DFT results

Compound, Symmetry, Theory, Remark, Maximum zone-center phonon frequency (no LO-TO splitting) [cm^-1], lab value
MgGa₂Te₄, #111, r²SCAN+rVV10, without LO-TO splitting, 276, -
CaMn4O6, P21, r²SCAN+U, without LO-TO splitting, 695, -
La₃InO₆, #36, DFT (r2SCAN), without LO-TO splitting, 583, -
CaTiO3, Cmcm, DFT (r2SCAN), has imaginary modes; without LO-TO splitting, 831, -
ordered ZnGe₀.₅Si₀.₅P₂, #82, DFT (r2SCAN), without LO-TO splitting, 473, -
Cs₃V₂Br₉, #194, r²SCAN+U+rVV10, without LO-TO splitting, 280, -
ZnPo, F-43m, r²SCAN+rVV10, without LO-TO splitting, 162, -
KMnBi, #129, r²SCAN+rVV10, without LO-TO splitting, 184, -
CsAlO₂, #227, DFT (r2SCAN), without LO-TO splitting, 902, -
HoHO, #216, DFT (r2SCAN), without LO-TO splitting, 1119, -
CuSeO₄, #62, DFT (r2SCAN), without LO-TO splitting, 898, -
KPaAs₂, #166, r²SCAN+rVV10, without LO-TO splitting, 181, -
tetragonal ErPO₄, -, DFT (r2SCAN), without LO-TO splitting, 1066, "highest zone-centre phonon 1058 cm⁻¹ (295 K, micro-Raman)"
MnRhSe₂, #25, r²SCAN+rVV10, without LO-TO splitting, 262, -
Nb₃Se₄, #176, DFT (r2SCAN), without LO-TO splitting, 296, -
ThNiSn, #216, DFT (r2SCAN), without LO-TO splitting, 153, -
CsTbS₂, #194, r²SCAN+rVV10, without LO-TO splitting, 289, -
Mn₂AsPO₇, #8, r²SCAN+U, without LO-TO splitting, 1058, -
itsiite (Ba₂CaSi₄B₂O₁₄), -, DFT (r2SCAN), without LO-TO splitting, 1130, -
Ca₄BiO(PO₄)₃, #11, DFT (r2SCAN), has imaginary modes; without LO-TO splitting, 1145, -
Ba₈Bi₄O₁₇, #107, DFT (r2SCAN), has imaginary modes; without LO-TO splitting, 676, -
Nb₃Br₈, #164, r²SCAN+rVV10, without LO-TO splitting, 308, "Nb3Br8 (R-3m): highest zone-centre phonon 310 cm⁻¹ (300 K, polarized Raman scattering)"
CaLa₂RhO₆, #14, DFT (r2SCAN), without LO-TO splitting, 643, -
luzonite-type In₀.₂₅Ga₀.₇₅N, -, DFT (r2SCAN), without LO-TO splitting, 671, -